intermetallic Fe₃Rh (Pm3̄m); hybrid DFT (HSE06) (remark: not the ground state); density of states within about 0.2 eV of the Fermi level 0.521 states/eV per atom; spin polarisation near the Fermi level -74.78 %; elastic constant C11 -69.28 GPa; elastic constant C12 303.8 GPa; elastic constant C44 -130.6 GPa; largest spin moment on one atom 3.397 μB
scandium tungsten oxide Sc₃WO (Pm3̄m); DFT-PBEsol; bulk modulus 134 GPa
ZrTiCo₂Cu₂In₂ (P4̄m2), biaxially strained by +0.8% in the (110) plane; HSE12s+SOC; calculated band gap 0.00 eV
sodium copper vanadium selenide NaCu₂VSe₄ (P4̄2m); HISS+SOC (remark: doubtful); hole mass (harmonic mean over directions) 0.615 m_e
RbYO2 (P63/mmc); DFT (r2SCAN) (remark: without LO-TO splitting); top optical phonon 513 cm⁻¹
mercury lead iodide HgPb₂I₄ (C2/m); DFT (r2SCAN); volume 51.5 Å³ per atom
α-TeO₂ (P4₁2₁2), under biaxial strain of -3% in the (110) plane, other dimensions fixed; SevenNet-l3i5 (machine-learned potential); energy relative to the unstrained cell 10.32 meV/atom; mean in-plane stress, positive in tension -3.911 GPa
CuAl₃P₂Se₂ (P4̄m2); DFT-PBEsol; mean electron mass 0.40 electron masses
titanium niobium nitride TiNb₂N₃ (Cm); BEEF-vdW; energy of formation -1.17 eV per atom
TiAl3-type TaPt₃; rSCAN; density of states within about 0.2 eV of the Fermi level 0.356 states/eV per atom; mean Fermi velocity 5.651 10⁵ m/s
scandium palladium copper germanide ScPdCuGe₂ (I4̄m2), biaxially strained by -1.2% in the (001) plane; DFT (r2SCAN); density of states within about 0.2 eV of the Fermi level 0.342 states/eV per atom; energy relative to the unstrained cell 2.302 meV/atom; mean in-plane stress, positive in tension -1.931 GPa
RbCdIrBr₄Cl₂ (C2), biaxially strained by +1.2% in the (100) plane; MACE-MPA-0+D3(BJ) (machine-learned potential); energy relative to the unstrained cell 0.444 meV/atom; mean in-plane stress, positive in tension 0.185 GPa
strontium calcium chloride SrCaCl₂ (R3̄m); DFT (LDA); density of states within about 0.2 eV of the Fermi level 0.319 states/eV per atom; mean Fermi velocity 2.736 10⁵ m/s; shear modulus (Hill average) 5.52 GPa; Young's modulus (Hill average) 15.66 GPa; elastic constant C11 38.13 GPa; elastic constant C12 22.52 GPa
zinc-blende ZnSe, +1% [110] uniaxial strain; DFT-PBEsol (remark: without LO-TO splitting); top optical phonon 210 cm⁻¹ [experimental value: unstrained ZnSe (zinc blende, F-43m): highest zone-centre phonon = 205 cm⁻¹ (powder, 300 K, Raman scattering)]
intermetallic NbZn (P2₁/m), using the MoZn cell parameters; DFT (r2SCAN); mean distance to the nearest neighbour 2.635 Å; mean distance from the Nb site to its 14 nearest neighbours 2.865 Å
La3SnO (Pm-3m); HLE17; density of states within about 0.2 eV of the Fermi level 2.200 states/eV per atom